| crystal | space group | system | expt. | functional | remark | result |
|---|---|---|---|---|---|---|
| Fe3InC | Pm-3m, No. 221 | - | - | GGA-PBEsol | - | cell length a 3.814 angstrom; ρ_calc 8.811 g/cm3; mean distance to the closest neighbouring atom 2.065 angstrom; mean nearest-neighbour (NN) distance of indium for a coordination number of 12 2.697 angstrom |
| Ge4S2SeTe | Pm | - | - | r2SCAN+rVV10 | - | cell length a 4.548 angstrom; lattice constant b 3.800 angstrom; length of lattice vector c 10.96 angstrom; β angle of the conventional unit cell 90.17 deg |
| CaBAs | C2/m, No. 12 | - | - | r²SCAN | - | cell length a 8.368 angstrom; lattice constant b 3.610 angstrom; length of lattice vector c 9.052 angstrom; ρ_calc 3.237 g/cm3; mean distance to the closest neighbouring atom 2.255 angstrom; β angle of the conventional unit cell 109.2 deg |
| Mg5Pb | P-62m, No. 189 | - | - | GGA-PBEsol | - | cell length a 5.608 angstrom; length of lattice vector c 5.158 angstrom |
| aluminium tantalate (AlTaO4) | Pbcn, No. 60 | substitutional niobium impurity at the tantalum site, on 1 of 8 sublattice sites | - | r²SCAN | - | cell length a 4.473 angstrom; lattice constant b 11.29 angstrom; length of lattice vector c 4.759 angstrom; ⟨d⟩ from the doped site to its 6 NNs 2.005 angstrom; relative change in mean atomic volume 0.032 % |
| HgCdSeTe | Pmm2, No. 25 | - | - | GGA-PBE | - | cell length a 4.561 angstrom; lattice constant b 4.566 angstrom; length of lattice vector c 6.423 angstrom |
| C11b Cr2Al | I4/mmm | Si substituting for Al, 11.1% Si | - | GGA-PBEsol | - | cell length a 2.922 angstrom; length of lattice vector c 8.512 angstrom; ⟨d⟩ from the doped site to its 14 NNs 2.681 angstrom; relative change in mean atomic volume -1.087 % |
| TiNb4AlC2 | P-6m2, No. 187 | substitutional lead impurity at the aluminum site, on 1 of 4 sublattice sites | - | GGA-PBEsol | doubtful: the cells may differ in a second way, such as a distortion that only some of them made, so their differences needn't come from the stated change | cell length a 3.088 angstrom; length of lattice vector c 14.29 angstrom; relative change in mean atomic volume 1.522 % |
| Sn | Cmce | - | - | GGA-PBE | - | cell length a 10.41 angstrom; lattice constant b 6.646 angstrom; length of lattice vector c 6.472 angstrom |
| C | Fd-3m | Al substituting for C, 1 in 32 | - | r²SCAN | - | cell length a 3.625 angstrom; ⟨d⟩ from the doped site to its 4 NNs 1.807 angstrom; relative change in mean atomic volume 5.816 % |
| MgZn4S5 | R3m, No. 160 | - | - | GGA-PBE | - | cell length a 3.877 angstrom; length of lattice vector c 47.67 angstrom; ρ_calc 3.581 g/cm3; mean distance to the closest neighbouring atom 2.364 angstrom; shortest nearest-neighbor distance 2.354 angstrom |
| molybdenum sulfide selenide (MoSeS) | P-3m1, No. 164 | substitutional bismuth impurity at the molybdenum site (next to 6 S), 25% Bi-doped | - | PBE+D3(BJ) | - | cell length a 3.327 angstrom; length of lattice vector c 25.11 angstrom; ⟨d⟩ from the doped site to its 6 NNs 2.693 angstrom; relative change in mean atomic volume 8.689 % |
| MgHfP2 | R-3m | Ge substituting for P, 1 in 14 | - | DFT-LDA | - | cell length a 3.680 angstrom; length of lattice vector c 18.39 angstrom; ⟨d⟩ from the doped site to its 6 NNs 2.668 angstrom; relative change in mean atomic volume 0.760 % |
| MgCd2Se3 | P21 | - | - | r²SCAN | - | cell length a 4.303 angstrom; lattice constant b 6.995 angstrom; length of lattice vector c 11.36 angstrom |
| CuPt-ordered In2PAs | R3m, No. 160 | substitutional lead impurity at the indium site (next to 3 As and 1 P), on 1 of 14 sublattice sites | - | r²SCAN | - | cell length a 4.263 angstrom; length of lattice vector c 21.03 angstrom; ⟨d⟩ from the doped site to its 4 NNs 2.736 angstrom; relative change in mean atomic volume 1.942 % |
| body-centered tetragonal indium | - | gallium on a lattice site, 6.25% Ga-doped | - | GGA-PBE | - | cell length a 3.468 angstrom; length of lattice vector c 4.450 angstrom; ⟨d⟩ from the doped site to its 12 NNs 3.326 angstrom; relative change in mean atomic volume -2.224 % |
| BaMg2 | P63/mmc | - | a = 6.67, c = 10.602 Å (293 K, diffraction) | DFT-LDA | - | cell length a 6.452 angstrom; length of lattice vector c 10.28 angstrom; ρ_calc 3.331 g/cm3; mean distance to the closest neighbouring atom 3.323 angstrom; shortest nearest-neighbor distance 3.141 angstrom |
| diamond cubic Si | Fd-3m | Al substituting for Si, 3.12% Al | - | r²SCAN | - | cell length a 5.454 angstrom; ⟨d⟩ from the doped site to its 4 NNs 2.427 angstrom; relative change in mean atomic volume 0.804 % |
| 4H-silicon carbide | P63mc, No. 186 | substitutional antimony impurity at the silicon site (site 1 of 2), on 1 of 16 sublattice sites | - | r²SCAN | - | cell length a 3.111 angstrom; length of lattice vector c 10.16 angstrom; ⟨d⟩ from the doped site to its 4 NNs 2.061 angstrom; relative change in mean atomic volume 3.014 % |
| Ge5Sn3 | P3m1 | In substituting for Sn (site 3 of 3), 8.33% In | - | GGA-PBE | - | cell length a 4.303 angstrom; length of lattice vector c 14.15 angstrom; ⟨d⟩ from the doped site to its 4 NNs 2.682 angstrom; relative change in mean atomic volume -0.032 % |
| Ti3CN2 | P-3m1, No. 164 | - | - | GGA-PBEsol | - | cell length a 2.995 angstrom; length of lattice vector c 7.341 angstrom |
| Sc4InN5 | R-3m | - | - | GGA-PBEsol | - | cell length a 3.193 angstrom; length of lattice vector c 38.78 angstrom |
| TaNbN2 | P-6m2, No. 187 | - | - | GGA-PBEsol | - | cell length a 2.928 angstrom; length of lattice vector c 5.729 angstrom |
| Bi2Sb2Se3Te3 | Cm, No. 8 | substitutional tin impurity at the bismuth site (next to 6 Se), on 1 of 6 sublattice sites | - | PBE+D3(BJ) | - | cell length a 7.240 angstrom; lattice constant b 4.199 angstrom; length of lattice vector c 19.57 angstrom; ⟨d⟩ from the doped site to its 6 NNs 2.933 angstrom; relative change in mean atomic volume -0.990 % |
| hafnium disilicide (HfSi2) | Fddd, No. 70 | - | HfSi2 (C49, Cmcm): density = 8030 kg/m³ | GGA-PBEsol | - | cell length a 5.002 angstrom; lattice constant b 8.509 angstrom; length of lattice vector c 8.871 angstrom; ρ_calc 8.257 g/cm3; mean distance to the closest neighbouring atom 2.623 angstrom; shortest nearest-neighbor distance 2.601 angstrom |
| GeBiSbTe4 | - | substitutional gallium impurity at the germanium site in a sheet, on 1 of 4 sublattice sites | - | GGA-PBEsol | - | cell length a 4.213 angstrom; out-of-plane distance between the outermost atoms 11.01 angstrom; ⟨d⟩ from the doped site to its 3 NNs 2.763 angstrom; per-atom area change ΔA/A_0 -0.223 % |
| Cd6ZnTe7 | Cm | In substituting for Cd (site 6 of 6), 16.7% In | - | r²SCAN | - | cell length a 15.32 angstrom; lattice constant b 4.623 angstrom; length of lattice vector c 13.96 angstrom; ⟨d⟩ from the doped site to its 4 NNs 2.952 angstrom; relative change in mean atomic volume 2.740 % |
| Ta2WMoSi8 | Cmm2, No. 35 | substitutional niobium impurity at the tantalum site (site 1 of 2), 16.7% Nb-doped | - | r²SCAN | - | cell length a 4.590 angstrom; lattice constant b 7.971 angstrom; length of lattice vector c 9.159 angstrom; ⟨d⟩ from the doped site to its 10 NNs 2.655 angstrom; relative change in mean atomic volume 0.028 % |
| Pt3Li3ZnGe | Pmm2 | - | - | DFT-LDA | - | cell length a 4.206 angstrom; lattice constant b 5.481 angstrom; length of lattice vector c 4.700 angstrom; ρ_calc 11.40 g/cm3; mean distance to the closest neighbouring atom 2.581 angstrom; mean nearest-neighbour (NN) distance of germanium for a coordination number of 12 2.666 angstrom |
| Ta4BC | P4/mcc, No. 124 | substitutional tungsten impurity at the tantalum site, on 1 of 16 sublattice sites | - | r²SCAN | doubtful: the cells may differ in a second way, such as a distortion that only some of them made, so their differences needn't come from the stated change | cell length a 5.644 angstrom; length of lattice vector c 4.959 angstrom; ⟨d⟩ from the doped site to its 4 NNs 2.389 angstrom; relative change in mean atomic volume -0.573 % |
| Mo3Re | P4/mmm, No. 123 | - | - | r²SCAN | - | cell length a 4.441 angstrom; length of lattice vector c 3.136 angstrom |
| AgCuIn4 | I422, No. 97 | - | - | GGA-PBEsol | - | cell length a 6.739 angstrom; length of lattice vector c 5.408 angstrom |